DFT results

compound; symmetry; lab value; method; result
monoclinic Li1 O8 W2 Yb1; P2/c; -; PBE+U; Yb spin magnetic moment m_s 0.82 μ_B
pyrochlore Yb2Ti2O7; -; ordered moment 0.87 μB (for Yb, neutron powder diffraction); rev-vdW-DF2; Yb spin magnetic moment m_s 0.77 μ_B
YbFe2O4; R-3m; -; vdW-DF-cx; "Yb spin magnetic moment m_s 0.47 μ_B; Fe spin magnetic moment m_s 3.29 μ_B; O spin magnetic moment m_s 0.17 μ_B"
cubic double perovskite Ba2YbTaO6; -; -; r2SCAN; Yb spin magnetic moment m_s 0.94 μ_B